Q: What does r2SCAN give for TiNi2P2 (P-3m1) (remark: doubtful: the average over energy may be far from the value at the Fermi level itself, and can even change the other way)?
A: The mean density of states in a window of roughly ±0.2 eV centred on EF is 0.765 states/eV per atom.

Q: What does r2SCAN+rVV10 give for gamma′-tetracobalt nitride (ε_biax = +3% in the (111) plane)?
A: The net spin moment is 1.4 μB per atom.

Q: What does mBEEF give for As1 Pt2 Te1 (P-6m2)?
A: The volume per atom is 19 Å³ per atom.

Q: What does r2SCAN-L give for GaAlB2N4 (Pm) (-1.5% biaxial strain in the (010) plane)?
A: The energy relative to the unstrained structure is 8.225 meV per atom and the mean biaxial stress (tension positive) is -10.34 GPa.

Task: estimate the r2SCAN result for ZnNi2Si2 (I4/mmm).
Answer: mean density of states in a window of roughly ±0.2 eV centred on EF 0.469 states/eV per atom, unscreened plasma energy averaged over polarisation directions 5.891 eV, ab-plane unscreened plasma frequency 5.488 eV, ωp ∥ c 6.623 eV, directionally averaged resistivity–mean free path product 9.389 10⁻¹⁶ Ω m² and ρλ figure of merit for basal-plane transport 10.39 10⁻¹⁶ Ω m²

Q: What does PBEsol give for Hf1 N1 O2 Y1 (I212121)?
A: The mean electronic dielectric constant ε∞ is 5.972 and the long-wavelength index of refraction (isotropic average) is 2.444.

Task: estimate the r2SCAN result for Al2 B1 Ga1 P4 (R3m) (+2.4% biaxial strain parallel to (0001), zero out-of-plane strain).
Answer: lowest zone-centre optic mode frequency (negative when imaginary) 81.81 cm-1

Task: estimate the HSE06 result for Au1 F1 Rb2 (R-3m).
Answer: crystal density 5.031 g/cm³, average nearest-neighbour interatomic distance 3.071 angstrom, lattice parameter a 4.361 angstrom, c lattice constant 23.26 angstrom and average F-site bond length (6 nearest neighbors) 2.948 angstrom

Task: estimate the LDA result for S6 Sn2 Ti1 (C2/m).
Answer: calculated E_gap 0.2 eV

Task: estimate the PBEsol result for Ag1 In1 Zr1 (P63/mmc).
Answer: lowest zone-centre optic mode frequency (negative when imaginary) 60.44 cm-1, phonon-induced electrical resistivity parallel to the basal plane at 300 K 94.46 μΩ·cm, phonon-limited resistivity along the c axis at 300 K 14.66 μΩ·cm, λe-ph 0.545 and mean free path le of conduction electrons at 300 K 3.578 nm

Q: What does G0W0+BSE give for wurtzite MgSe (P63mc) (+1.2% biaxial strain in the (10-10) plane)?
A: The n at 589 nm including e–h interaction is 2.242.
In experiments on unstrained MgSe (phase not stated), the refractive index is 2.42 (at 589 nm).

Task: estimate the r2SCAN+rVV10 result for In2 S3 Sb2 Te3 (R-3m) (remark: doubtful).
Answer: mean density of states in a window of roughly ±0.2 eV centred on EF 0.228 states/eV per atom

Task: estimate the PET-MAD-S 1.6 (machine-learned potential) result for Ge1 In2 Ni3 (P6/mmm) (ε_biax = -2.4% in the (11-20) plane).
Answer: lowest zone-centre optic mode frequency (negative when imaginary) 46.47 cm-1

Q: What does rVV10 give for As1 P9 Sb2 (P1)?
A: The enthalpy of formation is 0.1 eV per atom.

Q: What does LDA give for Ag2 Al1 B1 S4 (I-4) (ε_biax = +1.5% in the (001) plane)?
A: The calculated E_gap is 1.8 eV.

Task: estimate the PBEsol result for Mo1 N1 Nb1 (P4/nmm) (ε_biax = +1% in the (001) plane).
Answer: lowest zone-centre optic mode frequency (negative when imaginary) 139.8 cm-1

Task: estimate the PBEsol result for Cu2 Pt1 Rh1 (Fm-3m).
Answer: enthalpy of formation 0.0 eV per atom

Q: What does PBEsol give for Heusler TiCo2Al (Fm-3m)?
A: The lowest zone-centre optic mode frequency (negative when imaginary) is 225.9 cm-1.

Task: estimate the v2-sregTM result for P1 Pd1 Sc1 (F-43m).
Answer: reciprocal of the direction-averaged inverse hole effective mass 0.225 m₀

Q: What does PBEsol give for Ga1 Sb1 Si1 (P-3m1) (same cell size and shape as GaGeSb)?
A: The mean density of states in a window of roughly ±0.2 eV centred on EF is 0.065 states/eV per atom.

Q: What does HSE03 give for Ce3 Na2 Rb1 S6 (C2/m)?
A: The net spin moment is 0.2 μB per atom.

Q: What does PET-OMat-S (machine-learned potential) give for Cs1 Mg4 P3 (P4/mmm)?
A: The enthalpy of formation is -0.7 eV per atom.

Task: estimate the HSEsol result for CaAgZnSi2 (I-4m2).
Answer: calculated E_gap 0.0 eV

Task: estimate the HSE06 result for C2 Ta1 Ti3 (P63/mmc).
Answer: calculated E_gap 0.0 eV

Task: estimate the PET-OMat-S (machine-learned potential) result for C1 In1 Ta1 Ti1 (P63mc).
Answer: volume per atom 15 Å³ per atom

Q: What does HSE06 give for orthorhombic barium indate (+2.4% strain applied along the [100] axis)?
A: The calculated minimum direct energy gap is 2.093 eV.
When Ba2In2O5 (Ima2) is measured, the optical gap is 2.94 eV (at an unstated temperature, by diffuse reflectance spectroscopy, on a polycrystal).

Q: What does HSEsol give for Co3 Hf1 Sc2 (P4/mmm)?
A: The net spin moment is 0.2 μB per atom.

Task: estimate the SevenNet-l3i5 (machine-learned potential) result for Se1 Sr2 Te1 (R-3m).
Answer: volume per atom 35 Å³ per atom

Q: What does LDA give for Au1 Nb1 (Cmme)?
A: The aggregate shear-wave velocity VS is 1.642 km/s and the elastic-constant Debye temperature TD is 216.1 K.

Q: What does PBEsol give for Cd3 Se2 Te3 Zn2 (R3m) (remark: without LO-TO splitting)?
A: The highest-frequency Γ mode without LO–TO splitting is 197 cm-1.

Task: estimate the OFR2 result for C4 Ti4 Zr1 (I4/m).
Answer: volume per atom 12 Å³ per atom

Q: What does PET-OMat-S (machine-learned potential) give for Ge3As4 (P-43m)?
A: The enthalpy of formation is 0.0 eV per atom.